Calculated properties

| Formula | Space group | System | Method | Volume per atom [Å^3/atom] | measured |
|---|---|---|---|---|---|
| zinc-blende cadmium selenide | F-43m | +3% uniaxial strain along [111] | Stillinger-Weber (force field) | 28.1 | unstrained CdSe (P63mc): volume 28.05 Å³/atom (diffraction) |